r²SCAN run on ZnAl₂O₄ spinel (Fd3̄m) finished: G_iso = 110 GPa, aggregate Young's modulus = 281 GPa, polycrystalline Poisson's ratio ν = 0.279, elastic tensor component C11 = 306 GPa, elastic tensor component C12 = 166 GPa, elastic tensor component C13 = 166 GPa [experiment: shear modulus = 95.1 GPa (gahnite, Voigt-Reuss-Hill average, Brillouin scattering), Young's modulus = 282 GPa (polycrystal), C11 = 295 GPa (spinel, single crystal, 298 K, Brillouin scattering), C12 = 163 GPa (spinel, single crystal, 298 K, Brillouin scattering)]
rVV10 run on cubic CsSnCl3 (Pm-3m) finished: calculated band-gap energy = 0.85 eV [experiment: band gap = 2.83 eV (cubic perovskite, powder, 300 K, UV-visible diffuse reflectance)]
optB86b-vdW run on Cu (Fm-3m) finished: a-axis lattice constant = 3.601 angstrom [experiment: a = 3.61 Å (cubic)]
optB86b-vdW run on 3R-CuGaO₂ finished: volume per atom = 11.2 Å³/atom [experiment: volume = 11.32 Å³/atom (diffraction)]
r2SCANh run on rock salt BaSe finished: static dielectric constant = 11.9 [experiment: static permittivity = 10.7]
BEEF-vdW run on Na₂In₂GeS₆ (Cc) finished: a-axis lattice constant = 12.377 angstrom, unit-cell parameter b = 7.965 angstrom, c = 12.605 angstrom, lattice angle β = 108.71 deg [experiment: a = 12.165, b = 7.821, c = 12.236 Å (single crystal, 293 K, single-crystal X-ray diffraction, on the paper's own axes)]
HSE06+D3 run on tetragonal scheelite BiVO₄ finished: static dielectric constant = 71.5 [experiment: BiVO4 (monoclinic scheelite): static permittivity = 68 (ceramic, at microwave frequency)]
HSE run on Al (Fm-3m) finished: a-axis lattice constant = 4.020 angstrom [experiment: a = 4.05 Å (fcc, 298 K, X-ray diffraction)]